Na4AgF3Br2 (Immm), +2% [010] uniaxial strain by PET-MAD-S 1.6+D3(BJ) (machine-learned potential) => E_strained − E_unstrained 1.236 meV per atom, uniaxial stress (+ tensile, − compressive) 1.074 GPa
Gd2SeP (R-3m), +1% equibiaxial strain in (0001) by GGA-PBEsol => mean Fermi speed 4.030 10⁵ m/s, maximum local spin moment 6.762 Bohr magnetons, E_strained − E_unstrained 1.886 meV per atom, average in-plane stress (tensile positive) 1.335 GPa
RbCuGaN2 (P-4m2) by LDA => magnetization M 0.19 μB per atom
CsRbCl2 (P4/mmm), +2% biaxial strain in the (001) plane, other dimensions held by GGA-PBE => static relative permittivity 12.4
Pt8Ge3Si5 (Pm), +2% uniaxial strain along [100] by GGA-PBEsol => DOS within ~0.4 eV of EF 0.278 states/eV per atom
Zn2SSe (P-4m2) by GGA-PBEsol (remark: doubtful: it includes the strain energy of another functional's geometry) => formation energy from the elements -0.72 eV/atom
RuNbO4 (Cmmm), under +2.25% shear between [100] and [010] by GGA-PBE => DOS within ~0.2 eV of EF 0.566 states/eV per atom, degree of spin polarisation around EF -45.94 %, maximum local spin moment 0.804 Bohr magnetons, E_strained − E_unstrained 0.466 meV per atom, shearing stress 0.595 GPa
NaSn2As2 (R-3m), +1.5% equibiaxial strain in (0001) by GGA-PBE => DOS within ~0.2 eV of EF 0.347 states/eV per atom
wurtzite ZnO, +2% [0001] uniaxial strain by PBE0@PBE => calculated Eg 3.11 eV [experimental value: unstrained ZnO (P63mc): band gap = 3.25 eV]
cubic perovskite PbHfO3 by GGA-PBE => ρ 9.976 g/cm³, mean distance to the closest neighbouring atom 2.254 Å, lattice constant a 4.164 Å, average distance from the Hf site to its 6 nearest neighbors 2.082 Å
WSnS4 (P-6m2) by r²SCAN+rVV10 (remark: doubtful: the gap is so narrow that the bands may be crossed or inverted) => calculated Eg 0.12 eV
Ba2OBr2 (Cmmm) by SevenNet-0 (machine-learned potential) => bulk modulus B 31 GPa
WC-type NbN, +1% [0001] uniaxial strain by r²SCAN => frequency of the lowest Γ-point optical mode (negative values denote imaginary frequencies) 513.4 cm-1
TiVC2 (R-3m), under +2.25% shear between [1-100] and [0001] by PET-OMAD-S (machine-learned potential) => E_strained − E_unstrained 2.856 meV per atom, shearing stress 4.468 GPa
RuCo2NiSi8 (C2/m), -1% biaxial strain in the (010) plane by GGA-PBEsol (remark: doubtful: the average over energy may be far from the value at the Fermi level itself, and can even change the other way) => DOS within ~0.4 eV of EF 0.366 states/eV per atom
cubic perovskite PbTiO3 by GGA-PBE => Voigt–Reuss–Hill shear modulus 90.93 GPa, aggregate Young's modulus Y (VRH) 232.1 GPa, elastic stiffness coefficient c11 282.1 GPa, elastic stiffness coefficient c12 118.6 GPa, elastic stiffness coefficient c44 97.64 GPa [experimental value: C11 = 234 GPa (cubic paraelectric, 783 K), C44 = 62 GPa (cubic paraelectric, 783 K); PbTiO3 (P4mm): Young's modulus = 81 GPa (298 K)]
cubic GaN by revTPSS => volume per atom 11.5 Å^3/atom [experimental value: GaN (P63mc): volume = 11.52 Å³/atom (diffraction)]
RuSTe (Cm), -2% equibiaxial strain in (001) by GGA-PBEsol => DOS within ~0.2 eV of EF 0.630 states/eV per atom, E_strained − E_unstrained 10.40 meV per atom, average in-plane stress (tensile positive) -4.086 GPa
rhombohedral Ba2BiTaO6 by r²SCAN+rVV10 => calculated lowest direct bandgap 2.883 eV [experimental value: Ba2BiTaO6 (R-3): band gap = 3.2 eV (film, 40 nm, optical absorption)]
TaSiC2 (P63mc) by r²SCAN => N(EF) 0.328 states/eV per atom
SiC (P3m1) by MACE-MPA-0 (machine-learned potential) (remark: doubtful: it relaxed to a cell whose proportions differ from the given one's by over 8%) => formation energy from the elements 0.40 eV/atom [experimental value: SiC (phase not stated): formation enthalpy = -65.3 kJ/mol (298 K)]
Nb4Co7Ge6 (Im-3m) by LAK => DOS within ~0.4 eV of EF 0.363 states/eV per atom, degree of spin polarisation around EF -16.55 %, maximum local spin moment 1.449 Bohr magnetons
Ta2O5 (Pmm2), +0.5% [001] uniaxial strain by vdW-DF-C09 => calculated lowest direct bandgap 2.602 eV [experimental value: unstrained Ta2O5 (Amm2): band gap = 4.0 eV (powder, diffuse reflectance)]
HfTiNbN3 (P-3m1) by vdW-DF-cx => DOS within ~0.4 eV of EF 0.400 states/eV per atom
MoReS3Se (P3m1), +1.5% equibiaxial strain in (0001) by r²SCAN => DOS within ~0.2 eV of EF 0.475 states/eV per atom
LiMnS2 (R-3m), -1.5% equibiaxial strain in (10-10) by GGA-PBE (remark: not the ground state) => volume per atom 15.9 Å^3/atom
Lu2C3 (I-43d), lattice fixed to that of La2C3 by r²SCAN => mean distance to the closest neighbouring atom 1.853 Å, average distance from the Lu site to its 9 nearest neighbors 2.837 Å
Hg5Se4Te (I-4m2) by PET-OMat-S+D3(BJ) (machine-learned potential) => elastic stiffness coefficient c44 19.63 GPa, isotropic Poisson ratio (VRH) 0.368, polycrystalline P-wave velocity 2.848 km s⁻¹, polycrystalline shear wave velocity 1.303 km s⁻¹, Debye temperature from elastic constants 139.8 K
B2 RhAl by LDA (remark: without LO-TO splitting) => top zone-centre optical mode 292 cm-1
Na4RuIrO6 (C2) by PBE0@PBE => maximum local spin moment 1.514 Bohr magnetons
Sc2Al (P63/mmc) by LDA (remark: doubtful: it includes the strain energy of another functional's geometry) => formation energy from the elements -0.36 eV/atom
2H-CuInO2 (P63/mmc) by r²SCAN+D4 => formation energy from the elements -1.35 eV/atom